DFT results

LDA run on RbO3I (R3m) finished: volume per atom = 16.5 Å³ per atom; vs experimental value: RbO3I (Pm-3m): volume 18.47 Å³/atom (diffraction)
PBE run on Ir₃S₂Sn₂ (R-3m, #166) finished: ΔH_f = -0.26 eV atom⁻¹
PBE run on AlCu (P4/mmm, #123) (remark: doubtful: it includes the strain energy of another functional's geometry) finished: mixing enthalpy (reference states: Cu and Al, both in space group Fm-3m) = -154.6 meV per atom
PET-OMAD-S (machine-learned potential) run on Be₃Te₄Zn (P-43m, #215) finished: polycrystalline shear wave velocity = 2.594 km s⁻¹, Debye temperature Θ_D from the average sound velocity = 298.5 K
PET-OMAD-S (machine-learned potential) run on C₄Ta₃Ti (P4/mmm, #123) finished: isotropic shear modulus μ (Hill approximation) = 167.3 GPa, modulus of elasticity (Hill average) = 422.1 GPa, stiffness matrix element C11 = 508.1 GPa, stiffness matrix element C12 = 257.4 GPa, stiffness matrix element C13 = 121.4 GPa, stiffness matrix element C33 = 637.0 GPa
PBEsol run on BaSrPd4As4 (Cmmm) finished: theoretical density = 7.882 g/cm³, nearest-neighbor distance averaged over all atoms = 2.703 angstrom, unit-cell parameter a = 6.245 angstrom, b = 10.30 angstrom, unit-cell parameter c = 6.223 angstrom, average distance from Sr to its 16 nearest neighbors = 3.378 angstrom
WC run on pyrite-type As₂Ni finished: density of states within about 0.4 eV of the Fermi energy = 0.282 states/eV per atom
HSE06@PBE run on CdO₄S (I-4, #82) finished: computed band-gap energy = 5.47 eV
PBEsol run on cristobalite-like BO₄P, (001) biaxial strain, ε = +1% finished: isotropic shear modulus μ (Hill approximation) = 58.88 GPa, modulus of elasticity (Hill average) = 130.0 GPa, stiffness matrix element C11 = 144.6 GPa, stiffness matrix element C12 = -40.18 GPa, stiffness matrix element C13 = 40.63 GPa
PBE run on L12 ScAl3 (Pm-3m), +2.4% biaxial strain in the (111) plane finished: density of states within about 0.2 eV of the Fermi energy = 0.356 states/eV per atom, average electron speed at the Fermi level = 6.598 10⁵ m/s, strain energy = 11.09 meV per atom, direction-averaged in-plane stress σ_ip (positive for tension) = 4.106 GPa
MACE-MPA-0 (machine-learned potential) run on ZrPtGe (F-43m) finished: volume per atom = 19.8 Å³ per atom; vs experimental value: ZrPtGe (Pnma): volume 16.91 Å³/atom (295 K, diffraction)
GW (G0W0 from PBEsol) run on rock-salt CaS finished: computed band-gap energy = 4.00 eV; vs experimental value: band gap 4.43 eV (NaCl type, single crystal, 2 K, indirect, X conduction band to Gamma valence band)
LDA run on BeTe (F-43m), at 1.5 GPa finished: volume per atom = 21.0 Å³ per atom
PBE0 run on CLi (Immm, #71), (001) biaxial strain, ε = +0.8% finished: computed band-gap energy = 5.38 eV
PW91 run on GaN₂Y (P-4m2, #115) finished: average electron effective mass = 0.22 m0
r²SCAN run on Cd₄Sr (I4/mmm, #139) finished: density of states within about 0.2 eV of the Fermi energy = 0.521 states/eV per atom
LDA (VWN) run on wurtzite AlN, (0001) biaxial strain, ε = +4.5% finished: computed min. direct gap = 3.299 eV; vs experimental value: unstrained AlN (wurtzite, P63mc): band gap 6.2 eV (298 K)
PBE+D3 run on cubic perovskite Br₃CdCs finished: volume per atom = 34.7 Å³ per atom; vs experimental value: volume 30.28 Å³/atom (diffraction)
PBE+D3(BJ) run on ordered Cd₀.₅Zn₀.₅S (P-4m2, #115), (001) biaxial strain, ε = +1.2% finished: volume per atom = 22.7 Å³ per atom
PBEsol run on C15 HfW₂, uniaxial strain ε = -0.5% along [111] finished: computed band-gap energy = 0.00 eV
PBEsol+D3 run on LiPN2 (I-42d), at 10 GPa finished: average electron effective mass = 0.43 m0
WC run on HfN₃Zr₂ (P-3m1, #164), with the lattice vectors of Zr₂TiN₃ finished: computed band-gap energy = 0.00 eV
PBEsol run on BeK₄P₂ (R-3m, #166) finished: min. optical phonon freq. at Γ (imag. as negative) = 54.44 cm^-1, Tr(κ_L)/3 at 300 K = 1.320 W/(m K), κ_L perpendicular to c at 300 K = 1.360 W/(m K), c-axis component of the lattice thermal conductivity tensor at 300 K = 1.241 W/(m K), directionally averaged lattice thermal conductivity at 300 K without isotope scattering = 1.323 W/(m K)
HSEsol run on wurtzite OZn (P6₃mc, #186) finished: computed band-gap energy = 2.40 eV; vs experimental value: band gap 3.28 eV (powder, 300 K, photoluminescence)